Simulation summary

## hexagonal tantalum diboride
r2SCAN+rVV10 results
bulk modulus: 319 GPa
lab value: bulk modulus 336.3 GPa (AlB2-type hexagonal, powder, equation of state from high-pressure X-ray diffraction)

## BeSiSb2 (Amm2)
PBEsol+D3 results
remark: doubtful: it includes the strain energy of another functional's geometry
formation energy from the elements: 0.16 eV per atom

## B4Ni (R-3m, no. 166), (0001) in-plane biaxial strain of +0.8%
r2SCAN results
cell volume per atom: 7.4 Å³ per atom

## Mn3Pd12Sc (P4/mmm, no. 123)
r2SCAN results
remark: doubtful: it includes the strain energy of another functional's geometry
formation energy from the elements: -0.49 eV per atom

## CrNRu2Zn (P4/mmm, no. 123)
PBEsol results
calculated bandgap: 0.00 eV

## scheelite SrWO4 (I41/a), -3.6% biaxial strain in the (110) plane
PBEsol results
E_strained − E_unstrained: 13.84 meV per atom
average in-plane normal stress (+ tensile, − compressive): -3.370 GPa

## Hg3Pb2SSe4 (R3m, no. 160)
MACE-MPA-0 (machine-learned potential) results
bulk modulus: 35 GPa

## HgSbAs (P3m1)
rev-vdW-DF2 results
calculated density: 8.275 g/cm^3
average nearest-neighbor distance: 2.865 Å
unit cell dimension a: 4.003 Å
unit-cell parameter c: 5.746 Å
smallest separation between any mercury atom and another atom: 3.065 Å

## GeNiS3 (P-31m, no. 162), same cell size and shape as SnGeS3
r2SCAN+rVV10 results
calculated bandgap: 0.00 eV

## wolframite-type magnesium wolframate (P2/c, no. 13), (001) in-plane biaxial strain of -0.5%
BLYP results
calculated bandgap: 3.33 eV
lab value: unstrained MgWO4 (wolframite, P2/c): band gap 4.06 eV (direct, optical absorption)

## Al4Rh5Tl (P4/mmm, no. 123), strained +3.6% in shear between [100] and [001]
HSE03 results
calculated bandgap: 0.00 eV

## BiInNb2O8 (I-4, no. 82)
mBJ results
CBM effective mass: 1.49 mₑ

## AgAl2Co (Fm-3m, no. 225), at 7.5 GPa
SCAN results
near-Fermi-level density of states (DOS, window half-width ≈ 0.2 eV): 0.543 states/eV per atom
mean magnitude of the group velocity on the Fermi surface: 5.426 10⁵ m/s

## H2STeY2 (P-3m1, no. 164)
PBEsol results
remark: doubtful
CBM effective mass: 0.26 mₑ

## BaSrHgP2 (Cmc21)
PBEsol results
hole effective mass (harmonic mean over directions): 0.249 mₑ

## Cs2SrF4 (I4/mmm)
SevenNet-l3i5 (machine-learned potential) results
remark: without LO-TO splitting
maximum zone-center phonon frequency (no LO-TO splitting): 330 1/cm

## FeNi5 (P-62m)
PBEsol results
magnetic moment: 0.95 Bohr magnetons per atom

## B20 cobalt monosilicide (P213, no. 198)
r2SCAN results
cell volume per atom: 10.5 Å³ per atom

## Mo5Ni2 (C2/m, no. 12), at 9 GPa
PBEsol results
cell volume per atom: 13.6 Å³ per atom

## YFeSi (Pnma)
OFR2 results
calculated bandgap: 0.00 eV

## PtSSe (P3m1, no. 156), (0001) in-plane biaxial strain of +1.5%
r2SCAN+rVV10 results
unit cell dimension a: 3.694 Å
unit-cell parameter c: 20.26 Å
calculated density: 8.492 g/cm^3
average nearest-neighbor distance: 2.461 Å
min. Pt–1NN distance: 2.424 Å
maximum first-shell Pt–neighbour separation r_max: 2.509 Å

## Al3Np (Pm-3m, no. 221), +3% axial strain in the [110] direction
LDA+SOC results
remark: not the ground state
near-Fermi-level density of states (DOS, window half-width ≈ 0.2 eV): 1.416 states/eV per atom
maximum spin magnetic moment on a single atom: 2.903 Bohr magnetons
magnitude of the largest atomic orbital magnetic moment: 3.042 Bohr magnetons
lab value: unstrained Al3Np (Pm-3m): ordered moment 1.3 μB (polycrystal, for Np, neutron diffraction and 237Np Mössbauer spectroscopy)

## ordered Cd0.5Mg0.5Se (P3m1, no. 156)
PBEsol results
CBM effective mass: 0.12 mₑ

## Hg2MgPbTe4 (I-42m, no. 121)
PBEsol results
lowest zone-center optical phonon frequency (negative if imaginary): 14.76 1/cm

## AgF4Y (P4/mmm, no. 123)
r2SCAN results
CBM effective mass: 0.57 mₑ

## C22H2F10O2Se3 (P-1, no. 2)
rVV10 results
calculated density: 2.355 g/cm^3
average nearest-neighbor distance: 1.364 Å
unit cell dimension a: 6.393 Å
lattice constant b: 8.980 Å
unit-cell parameter c: 18.55 Å
average distance from the Se site to its 2 nearest neighbors: 1.906 Å

## F6Mg2Sr (C2/m, no. 12)
SevenNet-0 (machine-learned potential) results
lowest zone-center optical phonon frequency (negative if imaginary): 96.14 1/cm

## Ag2CoCu2 (I4/mmm, no. 139)
r2SCAN results
bulk modulus: 130 GPa

## C4H20Cl6Ir2O6 (P-1, no. 2), -3% axial strain in the [100] direction
rVV10 results
remark: doubtful
hole effective mass (harmonic mean over directions): 7.502 mₑ

## Hf6SiGe5 (C2)
SevenNet-l3i5 (machine-learned potential) results
bulk modulus: 127 GPa

## SSe4TeZn6 (C222, no. 21)
HSE06 results
calculated direct gap E_g,dir: 2.335 eV

## LuGaB2O6 (R-3), +3% biaxial strain in the (0001) plane
SevenNet-0 (machine-learned potential) results
cell volume per atom: 10.4 Å³ per atom